{"formula": "Ca2Mn3O8", "sg": "C2/m", "xc": "a Pourbaix diagram (r²SCAN+U, with tabulated energies of ions and oxides)", "peak proportion of atoms other than oxygen and hydrogen passing into solution or the gas phase in the 0.6 to 1.5 V window at pH 14 [%]": 100, "Pilling–Bedworth ratio for the O-containing solids formed at the material's least stable point from 0.6 to 1.5 V at pH 14": 0.00, "maximum aqueous decomposition free energy ΔG_pbx between 0.6 and 1.5 V at pH 14 [eV/atom]": 0.10}
{"formula": "NbMnCo", "sg": "Imma", "xc": "r2SCAN meta-GGA", "net spin moment [μB/atom]": 0.00}
{"formula": "Ca2SnS4", "sg": "Fd-3m", "case": "(100) surface", "xc": "r²SCAN+rVV10", "remark": "perhaps lowered by a distortion", "γ_surf [J/m²]": 0.71}
{"formula": "Zn2SiO4-III", "sg": "Pnma", "case": "(011) surface", "xc": "GGA-PBEsol", "γ_surf [J/m²]": 0.79}
{"formula": "NbGa3C6", "sg": "Pm-3m", "xc": "r2SCAN meta-GGA", "formation energy [eV/atom]": 0.94}
{"formula": "BiB4N4", "sg": "R-3m", "xc": "HSE06 hybrid DFT", "calculated electronic band gap [eV]": 0.00}
{"formula": "Ba2Si(BF4)2F6", "sg": "P1", "case": "gap: HSE06, wavelength: 258, thickness: 500", "xc": "r2SCAN meta-GGA", "calculated E_P at the smallest direct gap [eV]": 0.00}
{"formula": "HfTa2Co9", "sg": "P-3m1", "xc": "r2SCAN meta-GGA", "bulk elastic modulus [GPa]": 231}